First-principles data

At the GGA-PBE level, silver on the magnesium site (Ag_Mg) (site 2 of 2) in Mg4GeSnO8 (P3m1, no. 156) (substituted fraction x = 1/8) shows a lattice constant a of 6.208 Å, a lattice constant c of 5.165 Å, a mean distance from the doped site to its 6 nearest neighbours of 2.350 Å and a change in volume per atom of 3.270 %. At the r2SCAN+D3(BJ) level, a (110) slab of B1 barium oxide (thickness t = 11.9 Å) (remark: doubtful: it includes the strain energy of another functional's geometry) shows a surface energy of 0.93 J/m2. At the GGA-PBE level, a (010) slab of HfZrH4 (C2/m, no. 12) (thickness t = 3.5 Å) shows a density of states within about 0.2 eV of the Fermi level of 0.470 states/eV per atom. At the rev-vdW-DF2 level, a (11-20) slab of TiTaSi2 (R-3m, no. 166) (thickness t = 3.6 Å) shows a density of states within about 0.2 eV of the Fermi level of 0.649 states/eV per atom. According to PET-OMat-S (machine-learned potential), neutral interstitial bromine (Br_i) in iron(III) bromide (R-3, no. 148) (32-atom simulation cell, Br-rich chemical potentials) (remark: doubtful: it includes the strain energy of another functional's geometry) has a formation energy of 1.24 eV. According to PBE+U, the (010) surface of HfTiO4 (P2/c) (11.2 Å film) (remark: doubtful: it includes the strain energy of another functional's geometry) has a surface energy of 1.28 J/m2. According to rSCAN, the (11-20) surface of In2AsSb (P3m1) (8.9 Å film) has an ionization potential of 5.18 eV. According to EAM (force field), a (001) slab of gold (thickness t = 10.3 Å) has a surface energy of 0.62 J/m2. Measurements on Au (Fm-3m) find a mean surface energy of 1.41 J/m² (near melting point). According to LDA, antimony on the palladium site (Sb_Pd) in potassium tetrachloropalladate(II) (P4/mmm, no. 123) (substituted fraction x = 1/4) has a substitution energy of 0.19 eV. According to HSE03, a freestanding sheet of GeBi2Se2Te2 (R3m, no. 160) (1 ML) has a calculated band gap of 0.64 eV. At the GGA-PBE level, beta-cobalt shows an elastic constant C44 of 169.2 GPa, a largest spin moment on one atom of 1.623 μB, a Poisson's ratio (Hill average) of 0.307, a longitudinal speed of sound in a polycrystal of 6.615 km/s, a transverse speed of sound in a polycrystal of 3.493 km/s and an elastic Debye temperature of 525.2 K. As measured, Co (Fm-3m) has a C44 of 92 GPa (298 K), a Poisson's ratio of 0.337 (β (fcc), 298 K) and a Debye temperature of 410 K (cubic). As measured, Co (P63/mmc) has a longitudinal speed of sound of 5.88 km/s (293 K) and a transverse speed of sound of 3.049 km/s (298 K). As measured, Co (cubic close-packed (fcc), nanocrystalline, Fm-3m) has an ordered moment of 1.8 μB (film, 21.6 nm, for Co, 300 K, SQUID magnetometry). At the GGA-PBEsol level, C16 Zr2Ni (I4/mcm, no. 140) shows a density of states within about 0.4 eV of the Fermi level of 1.185 states/eV per atom. According to GGA-PBEsol, a (100) slab of TiIrO4 (thickness ≈ 10 Å, indexed as {110} in the underlying tetragonal cell, Se substituted for the outermost O) has a density of states within about 0.2 eV of the Fermi level of 0.597 states/eV per atom. At the GGA-PBE level, Mo substituting for Fe (site 2 of 3) in Fe3Ni4 (R3m) (16.7% Mo) shows a lattice constant a of 2.547 Å, a lattice constant c of 43.61 Å, a mean distance from the doped site to its 12 nearest neighbours of 2.625 Å and a change in volume per atom of 3.204 %. According to PBE+D3(BJ), niobium on the molybdenum site (Nb_Mo) in TaMoS4 (P-6m2, no. 187) (substituted fraction x = 1/4) has a lattice constant a of 3.252 Å, a lattice constant c of 11.96 Å, a mean distance from the doped site to its 6 nearest neighbours of 2.450 Å and a change in volume per atom of 1.163 %. According to GGA-PBE, a (110) slab of pyrite-type zinc diselenide (thickness t = 9.0 Å) has an ionization potential of 5.22 eV.